As2TeSeBr2 [Pm, No. 6] was studied in PET-OMat-S+D3(BJ) (machine-learned potential), where its volume equals 27.6 Å³/atom. Within PET-OMat-S (machine-learned potential), AlFe3 [Fm-3m, No. 225] (+2% (111) biaxial strain) is found to have a volume of 12.1 Å³/atom. Fe13Ge3 [Pm-3m, No. 221] (+1.5% uniaxial strain parallel to [111]) was studied in HSE06 (remark: doubtful), where its volume equals 12.7 Å³/atom. Within PBEsol+U, NiUBa2O6 [Fm-3m, No. 225] is found to have a volume of 14.1 Å³/atom. Within TM, Ir4N [Pm-3m, No. 221] is found to have a volume of 13.1 Å³/atom. Ga2Ni2Sr [Fddd, No. 70] was studied in r2SCAN, where its volume equals 18.6 Å³/atom. Within PBEsol, Li6PO5I [F-43m, No. 216] (+3% (001) biaxial strain) is found to have a volume of 11.8 Å³/atom. scheelite WCaO4 (-1.5% uniaxial strain parallel to [001]) was studied in r2SCAN, where its volume equals 13.0 Å³/atom. In experiments on unstrained WCaO4 (I41/a), the volume is 13.04 Å³/atom (298 K, diffraction).